Q: What does optB86b-vdW give for Al2GeI8 in C2/m?
A: The density is 4.33 g/cm³.

Q: What does DFT (r2SCAN) give for Ba3Y(PO4)3 in R3c?
A: The volume is 15.7 Å³ per atom.

Task: estimate the DFT (r2SCAN) result for Hf2BN in R3m.
Answer: net moment 0.00 μB per atom

Task: estimate the DFT (r2SCAN) result for rubidium lithium zinc sulfide (RbLiZnS2) in I-4m2.
Answer: share of the lattice thermal conductivity that is tunnelling between modes at 300 K by the Boltzmann equation in r2SCAN 2 %, ratio of the best direction's lattice thermal conductivity to the worst's at 300 K by the Boltzmann equation in r2SCAN 2.09, lattice thermal conductivity in its worst direction at 300 K by the Boltzmann equation in r2SCAN 1.66 W/(m K), mean width of the phonons, as a share of their frequency, at 300 K by the Boltzmann equation in r2SCAN 1.9 %, lattice thermal conductivity in its best direction at 300 K by the Boltzmann equation in r2SCAN 3.46 W/(m K) and free path beyond which half of the heat is carried at 300 K by the Boltzmann equation in r2SCAN 15.3 nm

Task: estimate the DFT (r2SCAN) result for zinc lead phosphide (ZnPbP14) in Pnma.
Answer: free path beyond which half of the heat is carried at 300 K by the Boltzmann equation in r2SCAN 19.2 nm and share of the heat-carrying phonons' scattering that is by four-phonon collisions at 300 K by the Boltzmann equation in r2SCAN 7 %

Q: What does DFT (r2SCAN) give for yttrium aluminum silicide (YAlSi) in P-6m2?
A: The density is 3.97 g/cm³, the energy above competing phases is 10 meV/atom, the cohesive energy is 4.79 eV/atom and the states at Fermi level is 0.13 per eV per atom.

Q: What does DFT (r2SCAN) give for the Th-Ni-Al compound ThNiAl in P-62m?
A: The resistivity at 300 K is 50.6 μΩ cm.

Task: estimate the DFT (r2SCAN) result for RbInMo2O8 (rubidium indium molybdate) in P-3.
Answer: electronic permittivity by r2SCAN 3.06

Task: estimate the r2SCAN+rVV10 result for the Mg-Pt compound Mg3Pt2 in P6/mmm.
Answer: volume 28.1 Å³ per atom

Task: estimate the r2SCAN+rVV10 result for CsAuBrCl2 in I4/mcm.
Answer: net moment 0.00 μB per atom

Q: What does DFT (r2SCAN) give for cesium tantalum molybdenum oxide (CsTaMoO6) in Cc?
A: The electronic permittivity by r2SCAN is 4.56.

Task: estimate the DFT (r2SCAN) result for BaCN2 (barium cyanamide) in R-3m.
Answer: highest vibration at Γ, without the longitudinal shift 2002 cm⁻¹, strongest Raman line between 120 and 400 cm⁻¹ 205 cm⁻¹, scattering efficiency of the strongest Raman line between 120 and 400 cm⁻¹ 791.4 10⁻⁹ per cm and steradian, scattering efficiency of all the Raman lines between 120 and 400 cm⁻¹, longitudinal ones aside 791.4 10⁻⁹ per cm and steradian and share of the strongest Raman line between 120 and 400 cm⁻¹ in the spectrum's area 88 %
Experiment gives BaCN2 (tetragonal, I4/mcm) a highest zone-centre phonon of 1960 cm⁻¹ (powder, FT-IR).